Calculated properties

crystal  symmetry  case  functional  calculated band gap Eg [eV]  experimental value
Ru₂TiHf  No. 225  +2.4% biaxial strain in the (001) plane, other dimensions held  HSE  0.0  -
Zn₂Pb₃S₂Te₃  No. 8  -  HSE  1.0  -
Au₃Nb  No. 129  on the lattice of VAu3  HSE  0.0  -
In₂ZnY  No. 12  -  HSEsol+SOC  0.0  -
Ga₂S₂Te  No. 9  +3% uniaxial strain along [100], other dimensions held  HSE  2.6  -
monoclinic Mo₂HfO₈  No. 15  +3% uniaxial strain along [100]  HSE  4.4  -
TiGa3N4  Pm-3m  -  HSE  0.0  -
IrTaGe  No. 216  +2% biaxial strain in the (110) plane  HSE  1.6  unstrained IrTaGe (cubic half-Heusler (LiAlSi-type), F-43m): band gap = 1.64 eV (ceramic, 300 K, UV-vis diffuse reflectance)